Simulation summary

Q: What does r²SCAN give for tetragonal MgNi2O4 (magnesium nickel oxide) in I41/amd, #141?
A: The maximum on-site magnetic moment is 0.85 Bohr magnetons, the magnetization is 0.34 T, the Fermi-level spin polarization magnitude is 100 % and the energy advantage of parallel spin alignment over the best alternative arrangement is 4.9 meV per magnetic atom.

Q: What does r2SCAN+U give for tetragonal CoO4P in I-4, #82?
A: The maximum on-site magnetic moment is 2.91 Bohr magnetons, the magnetization is 0.00 T and the energy advantage of parallel spin alignment over the best alternative arrangement is -22.8 meV per magnetic atom.
When CoO4P (Pnma) is measured, the ordered moment is 3.1 μB (for Co, neutron powder diffraction).

Q: What does r2SCAN+U give for monoclinic BeFeF5 (beryllium iron fluoride) in C2/c, #15?
A: The maximum on-site magnetic moment is 4.11 Bohr magnetons, the magnetization is 0.00 T and the energy advantage of parallel spin alignment over the best alternative arrangement is -46 meV per magnetic atom.

Q: What does GGA-PBE give for trigonal Sc5Ti3C2 (scandium titanium carbide) in P-3m1, #164?
A: The maximum on-site magnetic moment is 0.18 Bohr magnetons, the magnetization is 0.05 T, the Fermi-level spin polarization magnitude is 4 % and the energy advantage of parallel spin alignment over the best alternative arrangement is 5 meV per magnetic atom.

Q: What does r2SCAN+rVV10 give for orthorhombic Rb2RuTaO6 (rubidium ruthenium tantalum oxide) in Imma, #74?
A: The maximum on-site magnetic moment is 1.50 Bohr magnetons, the magnetization is 0.00 T and the energy advantage of parallel spin alignment over the best alternative arrangement is -13 meV per magnetic atom.

Q: What does r²SCAN give for trigonal EuYbAg2Sb2 (europium ytterbium silver antimonide) in P3m1, #156?
A: The maximum on-site magnetic moment is 6.90 Bohr magnetons, the magnetization is 0.53 T, the Fermi-level spin polarization magnitude is 58 % and the energy advantage of parallel spin alignment over the best alternative arrangement is 1 meV per magnetic atom.

Q: What does GGA-PBE give for orthorhombic ClCrF in Pmmn, #59?
A: The maximum on-site magnetic moment is 3.09 Bohr magnetons, the magnetization is 0.00 T and the energy advantage of parallel spin alignment over the best alternative arrangement is -23 meV per magnetic atom.

Task: estimate the r²SCAN result for monoclinic BF6FeNa in P2/c, #13 (remark: the magnetic order is undecided).
Answer: maximum on-site magnetic moment 3.37 Bohr magnetons, magnetization 0.34 T and energy advantage of parallel spin alignment over the best alternative arrangement 0.0 meV per magnetic atom